Simulation summary

Within MACE-MPA-0+D3(BJ) (machine-learned potential), antiperovskite Ca3SnO (No. 221) (-1.5% (001) biaxial strain) is found to have an energy relative to the unstrained structure of 3.720 meV per atom and a mean in-plane stress (negative in compression) of -1.814 GPa.

Within PBE+D3(BJ), SnPtS2Se2 (No. 6) is found to have a shortest bond length from S to its first coordination sphere of 2.434 Å and a maximum first-shell S–neighbour separation r_max of 2.609 Å.

GdPtHgZn (No. 216) was studied in GGA-PBEsol, where its net spin moment equals 1.8 μ_B/atom.

Within optB88-vdW, Sb (No. 194) is found to have an average volume per atom of 28 Å³/atom. Measurements on Sb (P63/mmc) find a volume of 25.11 Å³/atom (diffraction).

Zn4SeTe3 (R3m) was studied in PET-MAD-S 1.6+D3(BJ) (machine-learned potential), where its average volume per atom equals 27 Å³/atom.

Within LDA, a 2D slab of HfSSe (ε_biax = +1.6% in plane) is found to have a conduction band minimum below the vacuum level of 5.4 eV.

Within Tersoff (force field), GeSi2 (I-4m2) (remark: without LO-TO splitting) is found to have a highest Γ-point phonon frequency of 514 cm^-1.

V3MoSe8 (No. 187) was studied in rVV10, where its volumetric mass density equals 5.764 g/cm3, its average nearest-neighbor distance ⟨dNN⟩ equals 2.536 Å, its unit cell dimension a equals 3.371 Å, its c-axis length equals 25.77 Å and its average distance from the V site to its 6 nearest neighbors equals 2.525 Å.

Within LDA, HfGeO4 (No. 65) is found to have a hole effective mass mh* harmonically averaged over directions of 1.716 mₑ.

Within GGA-PBEsol, CaMnSSe (No. 8) ([100] axis strained uniaxially by -0.8%) is found to have an average volume per atom of 21 Å³/atom.

Li2RhAl (No. 216) was studied in PET-MAD-S 1.6 (machine-learned potential), where its average volume per atom equals 13 Å³/atom. Experiment gives Li2RhAl (F-43m) a volume of 13.57 Å³/atom (diffraction).

PtAg3 (No. 221) (+0.75% (001) biaxial strain) was studied in GGA-PBEsol, where its lowest zone-center optical phonon frequency (negative if imaginary) equals 113.5 cm^-1.

Within PBE+D3(BJ), MoSSe (No. 187) ([0001] axis strained uniaxially by -0.5%) is found to have a unit cell dimension a of 3.210 Å, a c-axis length of 12.32 Å, a volumetric mass density of 6.250 g/cm3, an average nearest-neighbor distance ⟨dNN⟩ of 2.463 Å, a shortest bond length from S to its first coordination sphere of 2.413 Å and a maximum first-shell S–neighbour separation r_max of 2.413 Å.

LaLuAl2O6 (R32) was studied in GGA-PBEsol (remark: without LO-TO splitting), where its highest Γ-point phonon frequency equals 759 cm^-1.

η-Hf3N2 (No. 166) (+2% [0001] uniaxial strain, lateral dimensions fixed) was studied in MACE-MPA-0 (machine-learned potential), where its energy relative to the unstrained structure equals 5.892 meV per atom and its σ (uniaxial, tension positive) equals 6.613 GPa.

Sc3AlN4 (No. 221) was studied in GGA-PBEsol, where its calculated lowest direct band-gap energy E_dir equals 0.270 eV.